Computed values

- Pt5 Ta1 (Cmmm), at 2 GPa: PET-MAD-S 1.6 (machine-learned potential) (remark: without LO-TO splitting) highest-frequency Γ mode without LO–TO splitting 177 1/cm
- Ta3Nb4 (I4/mmm), +1.5% biaxial strain in the (110) plane, other dimensions held: PBEsol (remark: without LO-TO splitting) highest-frequency Γ mode without LO–TO splitting 195 1/cm
- Ca4 O9 Ta2 (P6_3/m): r2SCAN+D3(BJ)-ATM V/N 13.7 Å³/atom
- fcc Ag, -0.8% strain applied along the [111] axis: SCAN V/N 16.9 Å³/atom; vs lab value: unstrained Ag (Fm-3m): volume = 17.06 Å³/atom (diffraction)